First-principles data

hexagonal GaP (P63/mmc, hexagonal) was studied in rev-vdW-DF2 (remark: without LO-TO splitting), where its highest phonon wavenumber at q = 0 (without LO–TO splitting) equals 437 1/cm. In the lab, GaP (F-43m) shows a highest zone-centre phonon of 366 cm⁻¹ (300 K, infrared reflectivity).